First-principles data

Crystal; Space group; System; Theory; Remark; Result; measured
InI; Cmcm; -; MS2; -; hole mass (harmonic mean over directions) 0.180 m_e; -
TiSiC₂; #160; -; SCAN; -; hole mass (harmonic mean over directions) 1.375 m_e; -
wurtzite aluminum arsenide; -; -; PBE; -; hole mass (harmonic mean over directions) 0.273 m_e; -
Cu₂O (cuprous oxide); #224; (001)-plane biaxial strain: -1.5%; PBEsol; -; "hole mass (harmonic mean over directions) 0.358 m_e; energy relative to the unstrained cell 0.840 meV/atom; mean in-plane stress, positive in tension -0.646 GPa"; unstrained Cu2O (Pn-3m): hole mass 0.58 m_e (cyclotron resonance)
greenockite (cadmium sulfide); -; -; PBEsol; -; "hole mass (harmonic mean over directions) 0.317 m_e; shear modulus (Hill average) 17.31 GPa; Young's modulus (Hill average) 47.49 GPa; elastic constant C11 86.02 GPa; elastic constant C12 52.73 GPa"; hole mass 0.8 m_e (density-of-states), shear modulus 15 GPa (hexagonal, 293 K, polycrystal average from single-crystal data), Young's modulus 45 GPa, C11 90.7 GPa, C12 52.08 GPa (hexagonal, single crystal, 298 K)
NbN (niobium nitride); #109; -; PBEsol; doubtful: the gap is so narrow that the bands may be inverted; hole mass (harmonic mean over directions) 0.834 m_e; -
B2 potassium iodide; -; -; PBEsol; -; "hole mass (harmonic mean over directions) 0.773 m_e; shear modulus (Hill average) 7.25 GPa; Young's modulus (Hill average) 18.68 GPa; elastic constant C11 35.32 GPa; elastic constant C12 4.35 GPa"; "KI (Fm-3m): Young's modulus 14 GPa; KI (cubic, Fm-3m): shear modulus 6.2 GPa"
wurtzite CdSe; P63mc; -3% biaxial strain in the (0001) plane; PBEsol; -; "hole mass (harmonic mean over directions) 0.138 m_e; energy relative to the unstrained cell 13.79 meV/atom; mean in-plane stress, positive in tension -2.593 GPa"; unstrained CdSe (P63mc): hole mass 0.6 m_e
ZnGeN₂ (zinc germanium nitride); #166; (0001)-plane biaxial strain: +2.4%; RPBE; -; "hole mass (harmonic mean over directions) 0.669 m_e; energy relative to the unstrained cell 15.58 meV/atom; mean in-plane stress, positive in tension 9.922 GPa"; -
GaAlN₂; #156; (11-20)-plane biaxial strain: +1%; PBE+D3; -; "hole mass (harmonic mean over directions) 0.579 m_e; energy relative to the unstrained cell 2.617 meV/atom; mean in-plane stress, positive in tension 3.904 GPa"; -
TlCl (thallium chloride); #225; -; TASK; -; hole mass (harmonic mean over directions) 0.542 m_e; TlCl (Pm-3m): hole mass 0.58 m_e (along [100], polaron mass, X point, parallel to 100, cyclotron resonance)
KO₃Br; #160; (0001)-plane biaxial strain: +1.2%; r2SCAN; doubtful; hole mass (harmonic mean over directions) 1.871 m_e; -